Calculated properties

With r²SCAN, we obtain for CuGaS2 (R-3m) (+3% biaxial strain in the (0001) plane) a unit-cell parameter a of 3.633 Å, a unit-cell parameter c of 17.00 Å, a theoretical density of 5.060 g/cm^3, a mean NN distance of 2.528 Å, a shortest Ga–neighbor distance in the first coordination shell of 2.525 Å and a longest Ga–neighbour distance in the first coordination sphere of 2.525 Å. As measured, unstrained CuGaS2 (gallite, I-42d) has a density of 4.36 g/cm³.

Calculations on rhombohedral PbAl₂TiO₆ (#155) (pressure: 6 GPa) with LDA (remark: doubtful) yield an electron band mass of 3.74 m₀.

With PET-MAD-S 1.6 (machine-learned potential), we obtain for zinc-blende CdTe (F-43m) (-1.5% uniaxial strain along [111]) a lowest zone-centre optic mode frequency (negative when imaginary) of 133.8 1/cm.

With PET-MAD-S 1.6+D3(BJ) (machine-learned potential), we obtain for trigonal LiSbO₂ (#156) (pressure: 4 GPa) (remark: doubtful: it relaxed to a cell whose proportions differ from the given one's by over 8%) a volume of 14.6 Å³ per atom.

With HSE06@PBE, we obtain for rutile SnO₂ (#136) a calculated E_gap of 2.72 eV. When it is measured, the band gap is 3.5 eV (approximate).

Calculations on cubic TiO₂ (#225) with Buckingham (force field) yield a total energy with respect to the C2/m structure of 39.36 meV/atom.

With PBEsol, we obtain for tetragonal V₃Re (#123) a volume of 13.2 Å³ per atom.

With r²SCAN, we obtain for a sheet of PbBi₂Te₄ an electron affinity (EA) of 4.33 eV.

Calculations on MnFe7B4 (Cmm2) with PBE yield a net magnetic moment μ of 1.01 μB/atom.

With rev-vdW-DF2, we obtain for a sheet of ordered GeSe₀.₅Te₀.₅ an IP of 4.47 eV.

Calculations on YPdGaO4 (I4mm) with MACE-MPA-0 (machine-learned potential) yield a volume of 12.8 Å³ per atom.

Calculations on orthorhombic In₃AsSb₂ (#44) with PET-OMAD-S (machine-learned potential) yield an enthalpy of formation of -0.11 eV atom⁻¹.

With PBE+D3(BJ), we obtain for orthorhombic BiYO₃ (#25) (remark: doubtful) an electron band mass of 0.98 m₀.

With PBE, we obtain for orthorhombic SnSO₅ (#62) a volume of 15.6 Å³ per atom.

With PBE+D3(BJ), we obtain for monoclinic SnPtS₄ (#10) (+1% (100) biaxial strain) a unit-cell parameter a of 5.219 Å, a b of 3.665 Å, a unit-cell parameter c of 6.313 Å, a theoretical density of 6.080 g/cm^3, a mean NN distance of 2.435 Å and a shortest Sn–neighbor distance in the first coordination shell of 2.564 Å.

Calculations on monoclinic TaW₃Ag (#8) (+2% strain along the [001] axis, no transverse cell relaxation) with PBEsol yield a calculated E_gap of 0.00 eV.

Calculations on rhombohedral MnVO₃ (#148) with PBEsol yield a maximum local spin moment of 3.946 μ_B.

Calculations on tetragonal CaHfO₂S (#123) with SevenNet-l3i5 (machine-learned potential) yield an enthalpy of formation of -2.66 eV atom⁻¹.

Calculations on trigonal BeZnS₂ (#156) with PBE+D3(BJ) yield a direction-averaged optical dielectric constant of 5.573.

Calculations on rhombohedral ordered CdGe₀.₅Si₀.₅O₃ (#146) (+2.4% strain along the [0001] axis, no transverse cell relaxation) with r²SCAN yield a lowest zone-centre optic mode frequency (negative when imaginary) of 108.7 1/cm, a direction-averaged optical dielectric constant of 4.058, a zero-frequency electronic refractive index (directional average) of 2.014 and a refractive index difference ne − no of 0.080.

Calculations on rhombohedral Y₃GaN₄ (#166) with LDA yield an enthalpy of formation of -1.60 eV atom⁻¹.

Calculations on orthorhombic ZrTiVSi₃ (#38) (applied [001]–[010] shear of +2.25%) with r²SCAN yield a calculated E_gap of 0.00 eV.

With PBE+D3(BJ), we obtain for Se (P3121) (-0.75% biaxial strain in the (0001) plane) a volume of 24.2 Å³ per atom. When unstrained Se (P3121) is measured, the volume is 27.26 Å³/atom (diffraction).

Calculations on orthorhombic C₃Si₅ (#38) with PET-OMAD-S (machine-learned potential) yield a volume of 12.3 Å³ per atom.

With PBE, we obtain for trigonal MgSiN₂ (#156) (under biaxial strain of +1.5% in the (0001) plane, other dimensions fixed) an ε(0) of 10.3. When unstrained MgSiN2 (Pna21) is measured, the static permittivity is 10 (powder).

With MACE-MPA-0+D3(BJ) (machine-learned potential), we obtain for hexagonal ordered In₀.₅Ga₀.₅Te (#187) a K0 of 22 GPa.

Calculations on a sheet of As₂Te₃ (both in-plane lattice constants changed by +0.8%) with PBEsol yield a mean NN distance of 2.718 Å, a vertical distance between the top and bottom atoms of 5.954 Å, a shortest Te–neighbor distance in the first coordination shell of 2.637 Å and a longest Te–neighbour distance in the first coordination sphere of 3.210 Å.

With PBE, we obtain for hexagonal diamond Sn a volume of 37.2 Å³ per atom. In experiments on Sn (I41/amd), the volume is 27.05 Å³/atom (diffraction).

Calculations on Cs2InScBr6 (Fm-3m) with PBE yield a νH of 0.372.

Calculations on trigonal AlBN₂ (#156) with PBEsol yield a harmonic mean of the directional hole effective masses of 0.838 m₀.

With PBE, we obtain for hexagonal TaW₂N₃ (#190) (-1.2% (0001) biaxial strain) a near-Fermi-level density of states (DOS, window half-width ≈ 0.4 eV) of 0.444 states/eV per atom, a ΔE vs. the undeformed cell of 7.309 meV/atom and an avg. in-plane stress (+ = tension) of -9.316 GPa.

Calculations on hexagonal HfSiO₄ (#187) with AM05 (remark: doubtful) yield a harmonic mean of the directional hole effective masses of 2.145 m₀.